Computed values

lead tungsten molybdenum oxide Pb2WMoO8 (space group C2, No. 5), Ga(Pb) (site 1 of 2), 1 in 4 by GGA-PBE → unit cell dimension a 7.623 angstrom, lattice parameter b 12.37 angstrom, c-axis length 5.425 angstrom, average distance from the impurity site to the 8 nearest atoms 2.714 angstrom, per-atom volume change ΔV/V_0 -0.800 %
vanadium aluminum oxide VAl3O6 (space group R3, No. 146), Cd(V), 1 in 4 by revTPSS (remark: doubtful: it includes the strain energy of another functional's geometry) → substitutional energy 2.42 eV
HfSn3O8 (space group C2/m) by SevenNet-l3i5 (machine-learned potential) → volume per atom 12.7 Å3/atom
molybdenum sulfide MoS2, 2D form by HSE03 → ionization potential (IP) 6.25 eV
cobalt carbide Co2C (space group Pnnm, No. 58), (100) slab, 6.5 Å film by GGA-PBEsol → work function 4.73 eV
intermetallic La2Cu2In (space group P4/mbm, No. 127) by PET-OMat-S (machine-learned potential) → formation energy -0.34 eV/atom
alpha-LiAlO2 (space group R-3m), (11-20) surface, 8.4 Å film by r2SCAN meta-GGA → ionization potential (IP) 6.09 eV
α-GeS, 2D form, 3 layers by LDA+SOC → ionization potential (IP) 5.10 eV; vs experiment: GeS (orthorhombic layered, Pnma): ionisation energy = 5.74 eV (XPS)
Co (space group Fm-3m, No. 225) by PW91 → mean density of states in a window of roughly ±0.4 eV centred on E_F 1.223 states/eV per atom, spin polarization near the Fermi level -54.79 %, largest single-site spin moment (m_max) 1.558 μ_B; vs experiment: Co (cubic close-packed (fcc), nanocrystalline, Fm-3m): ordered moment = 1.8 μB (film, 21.6 nm, for Co, 300 K, SQUID magnetometry)
ordered Ga0.25Al0.75N (space group P-43m, No. 215), C(N), 1 in 16 by GGA-PBEsol → net spin magnetisation per cell 0.999 μ_B, largest single-site spin moment (m_max) 0.248 μ_B
L11 PtCu (space group R-3m, No. 166), (10-10) slab, 3.9 Å film by BLYP → work function 5.02 eV
ordered Hf0.5Ti0.5Cl4 (space group P2, No. 3), V(Cl)^{0} (site 4 of 4), 30-atom cell by PBE+D3(BJ) → net spin magnetisation per cell 1 μ_B, largest single-site spin moment (m_max) 0.524 μ_B
o-ZrRuP, Hf(Zr), 25% Hf by GGA-PBE → mean density of states in a window of roughly ±0.4 eV centred on E_F 0.544 states/eV per atom
HfZrCN (space group R3m, No. 160), V(Hf)^{0}, 28-atom cell by r2SCAN meta-GGA → mean density of states in a window of roughly ±0.4 eV centred on E_F 0.152 states/eV per atom
niobium molybdenum nitride Nb3Mo5N8 (space group Pmm2, No. 25), V(N)^{0} (site 1 of 4), 32-atom cell, from the pure elements by GGA-PBE → E_f 1.95 eV
BaSrHf2O6 (space group Cmmm) by GGA-PBE → density 7.778 g/cm3, mean NN distance 2.236 angstrom, unit cell dimension a 8.308 angstrom, lattice parameter b 8.344 angstrom, c-axis length 4.175 angstrom, mean interatomic distance between hafnium and its 5 nearest neighbouring atoms 2.087 angstrom
GeZrO4 (space group Cmmm, No. 65), (100) slab, 13.2 Å film by GGA-PBEsol (remark: doubtful: it includes the strain energy of another functional's geometry) → surface formation energy 0.91 J/m^2
ordered Ta0.5Nb0.5C (space group Pmma, No. 51), Sn(Nb), 1 in 8 by r2SCAN+SOC (remark: doubtful: it includes the strain energy of another functional's geometry) → substitutional energy 5.88 eV
ordered Mg0.5Cd0.5Cl2 (space group P2/c, No. 13) by MACE-MPA-0+D3(BJ) (machine-learned potential) → arithmetic mean of the Voigt and Reuss shear moduli 15.52 GPa, Young's modulus (Voigt–Reuss–Hill average) 38.97 GPa
hafnium tantalum silicide HfTaSi (space group Fmmm, No. 69), (110) slab, 4.5 Å film by GGA-PBE → work function 3.96 eV
CGeSi4 (space group Imm2, No. 44) by GGA-PBE (remark: doubtful) → mean density of states in a window of roughly ±0.2 eV centred on E_F 0.065 states/eV per atom
PdNi3Si4 (space group Pm), Cu substituting for Ni (site 3 of 3), 1 in 12 by GGA-PBEsol → substitutional energy 1.23 eV
α-quartz GeO2 (space group P3221), (0001) surface, 7.5 Å film by DFT-LDA → ionization potential (IP) 8.47 eV
β-Si3N4 (space group P63/m), neutral Si vacancy, 28-atom cell by GGA-PBE (remark: doubtful) → largest single-site spin moment (m_max) 0.621 μ_B